1. BiInSnTe4, two-dimensional (2D) nanosheet, under an in-plane biaxial strain of +1.5%: HSE06@PBE computed E_g^dir 1.008 eV
2. GeMgO3 (R32, #155), at a pressure of 2 GPa: rigid-ion Morse (force field) V/N 9.7 Å3/atom [experiment: GeMgO3 (C2/c) at ambient pressure: volume 10.88 Å³/atom (293 K, diffraction)]
3. BaO6SrTiZr (Pmmm, #47): DFT (r2SCAN) computed E_g^dir 2.845 eV
4. hexagonal Cl3La, at a pressure of 2 GPa: revPBE computed band-gap energy 4.07 eV [experiment: Cl3La (P63/m) at ambient pressure: optical gap 6.53 eV (10 K, luminescence excitation spectrum)]